With r2SCAN+D3(BJ), we obtain for triclinic MgBiSbF12 (P1) (biaxially strained by +3% in the (001) plane) a calculated bandgap of 3.56 eV. Calculations on MoP (P-6m2) (+1.5% biaxial strain in the (0001) plane) with LDA yield a calculated bandgap of 0.00 eV. Measurements on unstrained MoP (P-6m2) find a band gap of 0 eV (a metal, no gap). Calculations on monoclinic HgAl2Se2 (C2/m) with HSE06 yield a calculated bandgap of 1.68 eV. With PBEsol+U, we obtain for BeZnSe2 (Pmn21) a calculated bandgap of 2.29 eV. With HSE06, we obtain for trigonal Hf3ZrC2S2 (P3m1) a calculated bandgap of 0.00 eV. Calculations on cubic La3CoSn (Pm-3m) (biaxially strained by +0.8% in the (111) plane) with HSE06 yield a calculated bandgap of 0.00 eV. Calculations on trigonal CaMg2Se3 (P-3m1) (in the CaMg2S3 lattice) with PBEsol+D3 yield a calculated bandgap of 2.14 eV. Calculations on orthorhombic HfTi2SiO8 (Cmm2) (at 1.5 GPa) with PBEsol0 yield a calculated bandgap of 4.12 eV.